Simulation summary

[LDA] ordered Al0.75In0.25 (No. 139), -2% (001) biaxial strain: density of electronic states g(E) within roughly 0.2 eV on either side of the Fermi level = 0.418 states/eV per atom
[PBE] Nb3TiN4 (P-6m2), on the lattice of Nb3VN4: density of electronic states g(E) within roughly 0.2 eV on either side of the Fermi level = 0.334 states/eV per atom
[LAK] ZrNbN2 (No. 123), +1% [001] uniaxial strain: calculated bandgap = 0.00 eV
[r2SCAN+D3(BJ)] InGa4AlP6 (R3), -1% biaxial strain in the (0001) plane: calculated lowest direct bandgap = 1.893 eV
[mBJ] MgZnAs2O7 (No. 5): me* = 0.48 m_0
[optB86b-vdW] In2Al3N2As3 (No. 160): density of electronic states g(E) within roughly 0.2 eV on either side of the Fermi level = 0.085 states/eV per atom
[PBEsol] CoNiAl2 (No. 123), +3% (001) biaxial strain: out-of-plane strain normal to (001) = -3.761 %
[PW91] L10 NiFe (P4/mmm), started as P4/mmm: density of electronic states g(E) within roughly 0.2 eV on either side of the Fermi level = 0.634 states/eV per atom, average Fermi velocity = 4.520 10⁵ m/s, near-EF spin polarization = -43.31 %, largest local spin magnetic moment μ_spin = 2.666 μ_B; vs expt.: NiFe (alloy, Fm-3m): ordered moment = 2.6 μB (for Fe, neutron diffuse scattering)
[MACE-MPA-0 (machine-learned potential)] Cu9InSnSb (No. 99): elastic tensor component C44 = 32.66 GPa, Poisson's ratio νH in the Hill approximation = 0.363, longitudinal sound velocity vl (polycrystalline) = 4.111 km s⁻¹, S-wave velocity of the polycrystalline material = 1.905 km s⁻¹, elastic Debye temperature θD = 261.6 K
[PBEsol] ordered MnS0.5Se0.5 (No. 166), +4.5% biaxial strain parallel to (0001), zero out-of-plane strain: largest local spin magnetic moment μ_spin = 4.045 μ_B, strain energy = 34.00 meV/atom, half-trace of the in-plane stress tensor (compression negative) = 6.995 GPa
[PBE+D3(BJ)] ordered Zr0.5Ti0.5Se2 (No. 164): formation energy from the elements = -1.22 eV per atom
[PBE] Ruddlesden–Popper Li2SrNb2O7 (No. 139), +0.5% [001] uniaxial strain: atomic volume = 12.1 A^3/atom; vs expt.: unstrained Li2SrNb2O7 (I4/mmm): volume = 11.76 Å³/atom (diffraction)
[r2SCAN] CdMnS2 (No. 8): largest local spin magnetic moment μ_spin = 4.357 μ_B
[PET-MAD-S 1.6 (machine-learned potential)] Tl2MgZnH6 (Fm-3m), +2.4% biaxial strain in the (110) plane: atomic volume = 12.7 A^3/atom
[r2SCAN] Ge2Sn (No. 44): atomic volume = 26.7 A^3/atom
[AM05] NaO (sodium peroxide) (No. 189): formation energy from the elements = -1.11 eV per atom; vs expt.: formation enthalpy = -510.9 kJ/mol for Na2O2 (298 K)